When a 2D form of cadmium chloride (R-3m, No. 166) (number of layers: 2) is calculated with r2SCAN+D3(BJ) (remark: doubtful), the harmonic mean of the directional hole effective masses is 1.157 mₑ.
We ran HSE12s on a (010) slab of AgCdInSe3 (Cm, No. 8) (6.4 Å thick layer) and found that its E_vac − E_VBM is 6.11 eV.
When cadmium tin phosphide chalcopyrite is calculated with B3LYP, the theoretical largest Eg near the Fermi energy is 1.111 eV and the theoretical energy gap between occupied and unoccupied states is 1.111 eV. Experimentally, it has a band gap of 1.16 eV (chalcopyrite, 300 K, direct, undoped).
When a (0001) slab of Sc3S2 (R-3c, No. 167) (8.8 Å thick layer) is calculated with LDA, the E_vac − EF is 4.26 eV.
When a (100) slab of AuCuZn2 (Pmmn, No. 59) (11.0 Å thick layer) is calculated with PBEsol, the E_vac − EF is 4.80 eV.
When the (010) surface of Pb5CdS6 (C2/m) (12.3 Å film) is calculated with HISS, the electron affinity is 3.07 eV.
We ran PBEsol on S on the N site in U2N2Te (I4/mmm, No. 139) (site fraction 1/10) and found that its D(E) averaged from about 0.4 eV below to about 0.4 eV above EF is 1.688 states/eV per atom, its spin polarization P close to the Fermi level is 89.34 %, its cell spin magnetic moment is 20.98 Bohr magnetons and its largest local spin magnetic moment μ_spin is 1.540 Bohr magnetons.
We ran rev-vdW-DF2 on a neutral H interstitial in Pd2AuIn (P4/mmm) (32-atom cell) and found that its D(E) averaged from about 0.4 eV below to about 0.4 eV above EF is 0.199 states/eV per atom.
When SrFeOsO6 (P312, No. 149) is calculated with LDA (remark: doubtful), the largest local spin magnetic moment μ_spin is 1.229 Bohr magnetons.
We ran rMS-RPBEl on a (101) slab of ordered Hf0.5Ti1.5Mn (P4/mmm, No. 123) (8.6 Å thick layer) (remark: doubtful) and found that its magnetization M is 0.22 Bohr magnetons per atom.
When a (100) slab of SrTe3 (P-421m, No. 113) (3.9 Å thick layer) is calculated with PBEsol+D3(BJ), the electron affinity is 4.01 eV.
We ran r2SCAN+D3(BJ)-ATM on La6CO5 (C2/m, No. 12) and found that its D(E) averaged from about 0.4 eV below to about 0.4 eV above EF is 0.370 states/eV per atom.
When vanadium monoselenide (Cmcm, No. 63) is calculated with r²SCAN, the cell length a is 3.840 Å, the unit-cell parameter b is 6.373 Å and the lattice constant c is 6.032 Å.
When Zn on the Ga site (site 4 of 4) in ordered Ga0.8Al0.2P0.8Sb0.2 (Cm, No. 8) (site fraction 1/12) is calculated with r2SCAN+SOC, the theoretical largest Eg near the Fermi energy is 1.024 eV and the theoretical energy gap between occupied and unoccupied states is 0.000 eV.
When BaAlP2O8 (P-3m1, No. 164) is calculated with mBEEF, the D(E) averaged from about 0.4 eV below to about 0.4 eV above EF is 0.516 states/eV per atom.
We ran PBEsol on W on the vanadium site (site 1 of 2) in CaZrV2O8 (I-4m2, No. 119) (site fraction 1/6) and found that its ΔE_sub is 2.20 eV.
When La substituting for Y in Mg3Y3PdGa2 (P31m) (1 in 9) is calculated with OFR2, the D(E) averaged from about 0.4 eV below to about 0.4 eV above EF is 0.722 states/eV per atom.
When a (010) slab of NpPt (Cmcm, No. 63) (20.6 Å thick layer) is calculated with PBEsol, the nearest-neighbor distance averaged over all atoms is 2.812 Å, the separation of the film's two opposite outermost atomic planes is 18.11 Å and the smallest interatomic separation is 2.785 Å.
When the (010) surface of CsLiCdO2 (P-1) (11.2 Å film) is calculated with r²SCAN, the surface energy per unit area is 0.57 J/m².
We ran PET-OMAD-S (machine-learned potential) on CaAuSb (P63mc, No. 186) and found that its average volume per atom is 23.7 Å^3/atom. Experiment gives CaAuSb (P63/mmc) a volume of 23.85 Å³/atom (diffraction).
When ordered NbCoSi0.5Ge0.5 (P-4m2, No. 115) is calculated with HSE06, the VRH shear modulus G is 120.2 GPa, the isotropic Young's modulus in the Voigt–Reuss–Hill (VRH) scheme is 303.3 GPa, the energy of mixing ΔE_mix (reference states: NbCoGe and NbCoSi, both in space group F-43m) is 1.088 meV/atom, the ν_VRH is 0.262, the polycrystalline longitudinal elastic wave velocity vl is 6.976 km/s and the polycrystalline transverse sound velocity is 3.962 km/s.
When the (100) surface of Np (P4/nmm) (9.1 Å film) is calculated with r2SCAN+SOC, the D(E) averaged from about 0.2 eV below to about 0.2 eV above EF is 2.706 states/eV per atom.
We ran PBEsol on a (311) slab of L12 Fe3Ge (4.3 Å thick layer) (remark: doubtful: the cells may differ in a second way, such as a distortion that only some of them made, so their differences needn't come from the stated change) and found that its magnetization M is 1.76 Bohr magnetons per atom.
We ran PBEsol on a neutral vacant Ge site (next to 4 Sn) in ordered Sn0.2Ge0.6Si0.2 (P1, No. 1) (30-atom supercell, referenced to the pure elements) and found that its E_form is 0.75 eV.